Simulation summary

* MnP-type NiSi [Pnma]: PBE energy of formation -0.50 eV per atom [experimental value: formation enthalpy -85.3 kJ/mol (298 K)]
* CoGa<sub>3</sub> [P4<sub>2</sub>/mnm]: PBE energy of formation -0.25 eV per atom [experimental value: formation enthalpy -118 kJ/mol (give or take 0.023, by high-temperature direct synthesis calorimetry)]